{"compound": "ScAlO3", "space_group": "Cm", "method": "r2SCAN meta-GGA", "remark": "doubtful", "effective mass of electrons [m0]": 1.65}
{"compound": "trigonal VSnS3Se", "space_group": "P3m1", "system": "-2.4% uniaxial strain along [1-100]", "method": "PBE+D3(BJ)", "a [angstrom]": 3.460, "unit cell dimension c [angstrom]": 11.59, "density [g/cm³]": 4.688, "avg. NN distance rNN [angstrom]": 2.476, "minimum first-shell coordination distance d_min of Se [angstrom]": 2.653, "longest Se bond length in the first coordination shell [angstrom]": 2.656}
{"compound": "NaBiTi2O6", "space_group": "P4/mmm", "method": "r2SCAN meta-GGA", "remark": "doubtful", "reciprocal of the direction-averaged inverse hole effective mass [m0]": 1.455}
{"compound": "hexagonal NbSnS2Se2", "space_group": "P-6m2", "system": "at 6 GPa", "method": "DFT-LDA", "remark": "doubtful", "total DOS at the Fermi energy [states/eV per atom]": 0.435}
{"compound": "hexagonal TaSiC2", "space_group": "P6_3mc", "method": "DFT (PBEsol)", "density of states N(E) averaged over approximately EF ± 0.2 eV [states/eV per atom]": 0.331}
{"compound": "orthorhombic intermetallic Au3CuSn4", "space_group": "Pmma", "method": "DFT (PBEsol)", "formation enthalpy [eV atom⁻¹]": -0.16}
{"compound": "CdMnCl4 (cadmium manganese chloride)", "system": "two-dimensional structure, +3.6% biaxial strain in its plane", "method": "PBEsol+U", "magnetization M [μ_B/atom]": 0.83}
{"compound": "trigonal GaAlSb2 (gallium aluminum antimonide)", "space_group": "P3m1", "method": "DFT (PBE)", "density [g/cm³]": 4.687, "avg. NN distance rNN [angstrom]": 2.691, "a [angstrom]": 4.389, "unit cell dimension c [angstrom]": 7.227, "mean bond length between the Sb site and its 4 nearest neighbours [angstrom]": 2.695}
{"compound": "monoclinic ScAl2B5P8", "space_group": "Cm", "method": "PET-OMAD-S (machine-learned potential)", "V/N [Å³/atom]": 14.6}
{"compound": "tetragonal intermetallic CoNiAl", "space_group": "I4mm", "method": "SevenNet-l3i5 (machine-learned potential)", "remark": "doubtful: it relaxed to a cell whose proportions differ from the given one's by over 8%", "arithmetic mean of the Voigt and Reuss shear moduli [GPa]": 65.96, "E_Hill [GPa]": 175.5, "stiffness matrix element C11 [GPa]": 250.5, "stiffness matrix element C12 [GPa]": 121.2, "stiffness matrix element C13 [GPa]": 153.7, "stiffness matrix element C33 [GPa]": 195.2}
{"compound": "tetragonal HfZrSe4 (hafnium zirconium selenide)", "space_group": "P-4m2", "method": "r2SCAN meta-GGA", "V/N [Å³/atom]": 23.9}
{"compound": "Sc2PBr", "space_group": "P4/mmm", "system": "at 12 GPa", "method": "DFT (PBE)", "V/N [Å³/atom]": 16.8}
{"compound": "monoclinic Mo3W5N8 (molybdenum tungsten nitride)", "space_group": "C2/m", "system": "+1.2% uniaxial strain along [001]", "method": "DFT (PBE)", "V/N [Å³/atom]": 10.2}
{"compound": "monoclinic IrPd3Si4 (iridium palladium silicide)", "space_group": "Pm", "system": "+3% uniaxial strain along [001]", "method": "DFT (PBE)", "V/N [Å³/atom]": 15.0}
{"compound": "orthorhombic ScInAlN3 (scandium indium aluminum nitride)", "space_group": "Imm2", "method": "DFT (PBE)", "remark": "doubtful", "effective mass of electrons [m0]": 0.23}
{"compound": "Ga3AlN4", "space_group": "P3m1", "method": "HSE06 hybrid DFT", "calculated band gap [eV]": 3.44, "experiment": "Ga3AlN4 (alloy, P63mc): band gap 3.95 eV (film, 106 nm, 300 K, spectroscopic ellipsometry)"}